orthorhombic perovskite lanthanum scandate by an independent-particle absorption spectrum (r2SCAN, shifted to HSE06's gap) → calculated offset of the absorption edge above E_g 0.18 eV, birefringence at 589 nm 0.037, refractive index n (λ = 589 nm) 2.08 [expt.: LaScO3 (Pnma): refractive index 2.15 (film, ellipsometry at 400 nm)]
Mg3Ru2O9 [P-1, #2] by an independent-particle absorption spectrum (r2SCAN, shifted to HSE06's gap) → calculated offset of the absorption edge above E_g 0.00 eV, birefringence at 589 nm 0.716, refractive index n (λ = 589 nm) 2.42
In5Se5Br [Pmn21] by an independent-particle absorption spectrum (r2SCAN, shifted to r2SCAN+rVV10's gap) → calculated offset of the absorption edge above E_g 0.15 eV
Zr3O3N2 [Cmcm, #63] by an independent-particle absorption spectrum (r2SCAN+rVV10, shifted to HSE06's gap) → calculated offset of the absorption edge above E_g 0.04 eV, birefringence at 589 nm 0.341, refractive index n (λ = 589 nm) 2.30
CaLu2O4 [Cmcm, #63], gap: own, wavelength: 589, thickness: 500 by an independent-particle absorption spectrum (r2SCAN, shifted to PBE0's gap) → calculated offset of the absorption edge above E_g 0.54 eV, refractive index n (λ = 589 nm) 1.91, birefringence at 589 nm 0.068
Cu2MgSiTe4 [I-42m, #121] by an independent-particle absorption spectrum (r2SCAN, shifted to HSE06's gap) → calculated offset of the absorption edge above E_g 0.12 eV, birefringence at 589 nm 0.271, refractive index n (λ = 589 nm) 3.61
silver bismuth tungstate [C2/m, #12], gap: own, wavelength: 589, thickness: 500 by r²SCAN → calculated offset of the absorption edge above E_g 0.10 eV, calculated E_P at the smallest direct gap 0.20 eV, refractive index n (λ = 589 nm) 2.36, birefringence at 589 nm 0.130
Ti2VO5 [C2/c], gap: HSE06, wavelength: 589, thickness: 30 by an independent-particle absorption spectrum (r2SCAN+U, shifted to HSE06's gap) → calculated offset of the absorption edge above E_g 0.11 eV, refractive index n (λ = 589 nm) 2.23, birefringence at 589 nm 0.707
NiAsO3 [P1, #1] by r2SCAN+U → calculated offset of the absorption edge above E_g 0.17 eV, birefringence at 589 nm 0.084, refractive index n (λ = 589 nm) 2.12
Bi2TiO5 [Cmc21] by an independent-particle absorption spectrum (r2SCAN, shifted to HSE06's gap) → calculated offset of the absorption edge above E_g 0.10 eV, birefringence at 589 nm 0.030, refractive index n (λ = 589 nm) 2.29
tetragonal double perovskite barium holmium tantalate, gap: HSE06, wavelength: 589, thickness: 500 by an independent-particle absorption spectrum (r2SCAN, shifted to HSE06's gap) (remark: 4f levels left out) → calculated offset of the absorption edge above E_g 0.18 eV, refractive index n (λ = 589 nm) 2.05, birefringence at 589 nm 0.005
MgNi4O8 [R-3m], gap: HSE06, wavelength: 496, thickness: 200 by an independent-particle absorption spectrum (r2SCAN+U, shifted to HSE06's gap) → calculated offset of the absorption edge above E_g 0.57 eV, refractive index n (λ = 496 nm) 3.07, birefringence at 496 nm 0.635
β-Ge3N4 [P63/m] by an independent-particle absorption spectrum (r2SCAN, shifted to HSE06's gap) → calculated offset of the absorption edge above E_g 0.35 eV, birefringence at 589 nm 0.027, refractive index n (λ = 589 nm) 2.13 [expt.: Ge3N4 (Fd-3m): refractive index 2.4 (Brillouin scattering combined with laser ultrasonics)]
La4Ti3O12 [R-3, #148] by an independent-particle absorption spectrum (r2SCAN, shifted to HSE06's gap) → calculated offset of the absorption edge above E_g 0.06 eV, birefringence at 589 nm 0.129, refractive index n (λ = 589 nm) 2.30
BaCu2O2 [I4_1/amd, #141] by an independent-particle absorption spectrum (r2SCAN+rVV10, shifted to HSE06's gap) → calculated offset of the absorption edge above E_g 0.16 eV, birefringence at 589 nm 0.050, refractive index n (λ = 589 nm) 2.39
Fe17O18 [P-1] by r2SCAN+U → calculated offset of the absorption edge above E_g 0.01 eV, birefringence at 589 nm 0.121, refractive index n (λ = 589 nm) 2.38
Ca3Ga2O6 [P2_1, #4], gap: HSE06, wavelength: 205, thickness: 500 by an independent-particle absorption spectrum (r2SCAN, shifted to HSE06's gap) → calculated offset of the absorption edge above E_g 0.25 eV, refractive index n (λ = 205 nm) 2.05, birefringence at 205 nm 0.110
orthorhombic bismuth titanate [Aea2, #41] by an independent-particle absorption spectrum (r2SCAN, shifted to HSE06's gap) → calculated offset of the absorption edge above E_g 0.26 eV, birefringence at 589 nm 0.074, refractive index n (λ = 589 nm) 2.47 [expt.: Bi4Ti3O12 (phase not stated): refractive index 2.6725 (at 589 nm)]
ThTi2O6 [C2/c], gap: HSE06, wavelength: 589, thickness: 500 by an independent-particle absorption spectrum (r2SCAN, shifted to HSE06's gap) → calculated offset of the absorption edge above E_g 0.15 eV, refractive index n (λ = 589 nm) 2.24, birefringence at 589 nm 0.138
KScGe2O6 [C2/c] by an independent-particle absorption spectrum (r2SCAN, shifted to HSE06's gap) → calculated offset of the absorption edge above E_g 0.34 eV, birefringence at 589 nm 0.052, refractive index n (λ = 589 nm) 1.78
Y4Ti3SnO14 [R-3m, #166] by an independent-particle absorption spectrum (r2SCAN, shifted to HSE06's gap) → calculated offset of the absorption edge above E_g 0.02 eV, birefringence at 589 nm 0.050, refractive index n (λ = 589 nm) 2.16
Sr2Ti3O8 [C2/m, #12], gap: HSE06, wavelength: 589, thickness: 500 by an independent-particle absorption spectrum (r2SCAN, shifted to HSE06's gap) → calculated offset of the absorption edge above E_g 0.22 eV, refractive index n (λ = 589 nm) 2.09, birefringence at 589 nm 0.139
MgZn4Te5 [I-4, #82], gap: own, wavelength: 1550, thickness: 500 by r²SCAN → calculated offset of the absorption edge above E_g 0.04 eV, calculated E_P at the smallest direct gap 14.35 eV, refractive index n (λ = 1550 nm) 2.68, birefringence at 1550 nm 0.001
Rb3Nb(O2)4 [I-42m], gap: HSE06, wavelength: 589, thickness: 500 by an independent-particle absorption spectrum (r2SCAN, shifted to HSE06's gap) → calculated offset of the absorption edge above E_g 0.23 eV, refractive index n (λ = 589 nm) 1.71, birefringence at 589 nm 0.070
chalcopyrite silver gallium telluride by an independent-particle absorption spectrum (r2SCAN+rVV10, shifted to HSE06's gap) → calculated offset of the absorption edge above E_g 0.17 eV, birefringence at 589 nm 0.008, refractive index n (λ = 589 nm) 3.71 [expt.: size of the birefringence 0.038 (at 1300 nm), refractive index 3 (infrared refractive index)]
SrAuO2 [C2/m, #12], gap: HSE06, wavelength: 589, thickness: 500 by an independent-particle absorption spectrum (r2SCAN, shifted to HSE06's gap) → calculated offset of the absorption edge above E_g 0.26 eV, refractive index n (λ = 589 nm) 2.44, birefringence at 589 nm 0.454
InSbBr6 [C2, #5] by an independent-particle absorption spectrum (r2SCAN+rVV10, shifted to HSE06's gap) → calculated offset of the absorption edge above E_g 0.40 eV, birefringence at 589 nm 0.057, refractive index n (λ = 589 nm) 2.34
AgIn2SbTe2 [I-4m2, #119] by an independent-particle absorption spectrum (r2SCAN, shifted to HSE06's gap) → calculated offset of the absorption edge above E_g 0.07 eV, birefringence at 589 nm 0.255, refractive index n (λ = 589 nm) 3.28
Zn3In2O6 [P1, #1] by an independent-particle absorption spectrum (r2SCAN, shifted to HSE06's gap) → calculated offset of the absorption edge above E_g 0.04 eV, birefringence at 589 nm 0.036, refractive index n (λ = 589 nm) 2.06
As4Te3S3 [Pmc2_1, #26] by an independent-particle absorption spectrum (r2SCAN, shifted to HSE06's gap) → calculated offset of the absorption edge above E_g 0.04 eV, birefringence at 589 nm 0.687, refractive index n (λ = 589 nm) 5.14
Sr(IO3)2·H2O [P2_1/c, #14], gap: own, wavelength: 589, thickness: 500 by r²SCAN → calculated offset of the absorption edge above E_g 0.03 eV, calculated E_P at the smallest direct gap 0.26 eV, refractive index n (λ = 589 nm) 1.78, birefringence at 589 nm 0.070
Ca5In2Sb6 [Pbam, #55] by an independent-particle absorption spectrum (r2SCAN+rVV10, shifted to HSE06's gap) → calculated offset of the absorption edge above E_g 0.42 eV, birefringence at 589 nm 0.216, refractive index n (λ = 589 nm) 4.22